Calculated properties

Formula	Space group	System	Method	Remark	Volume [Å³ per atom]	experiment
Nb-Cu compound NbCu7	Fm-3m, no. 225	-	r2SCAN+rVV10	-	12.5	-
manganese aluminum silicide (MnAl6Si2)	P-62m, no. 189	-	r2SCAN	-	15.1	-
scandium aluminum gallium nitride (Sc5AlGaN7)	R3m, no. 160	biaxially strained by -1.5% in the (0001) plane	MACE-MPA-0 (machine-learned potential)	-	10.6	-
CdMg3Se2Te2	R3m, no. 160	-	HSE06	-	30.5	-
Ga3PAsSb	P3m1, no. 156	-	PBEsol+D3(BJ)	-	23.3	-
Pd-Sn compound PdSn3	Pmmn, no. 59	-	PET-OMat-S (machine-learned potential)	doubtful: it relaxed to a cell whose proportions differ from the given one's by over 8%	24.2	PdSn3 (Cmce): volume 22.45 Å³/atom (diffraction)
barium hafnium nitride (BaHfN2)	P4/nmm, no. 129	-	HSE06	-	17.7	-
C4H5ClN2O4	P21/c, no. 14	at 6 GPa	rVV10	-	8.5	C4H5ClN2O4 (P21/c) at ambient pressure: volume 10.63 Å³/atom (294 K, diffraction)
Ti-Mo-Ga compound Ti4MoGa	P4/mcc, no. 124	-	HSE06	-	16.8	-
strontium palladium boride (SrPd3B)	Imma, no. 74	-	PBEsol	-	17.7	-
Ir-Ni compound Ir5Ni	Cmmm, no. 65	-	r2SCAN	-	13.8	-
IrSF	P3m1, no. 156	-	SCAN+rVV10	-	15.1	-
orthorhombic antiperovskite Ca3SiO	Pnma, no. 62	biaxially strained by +0.5% in the (010) plane	PBEsol	-	20.5	unstrained Ca3SiO (Pnma): volume 20.98 Å³/atom (diffraction)
Ag-Al compound Ag2Al3	I4/mmm, no. 139	-	PET-OMat-S (machine-learned potential)	-	16.9	-
V4Mn	I4/m	-	HISS	-	12.3	-
Sc-Cu-Al compound Sc5Cu4Al	P4/mmm, no. 123	-	HSE06	-	17.8	-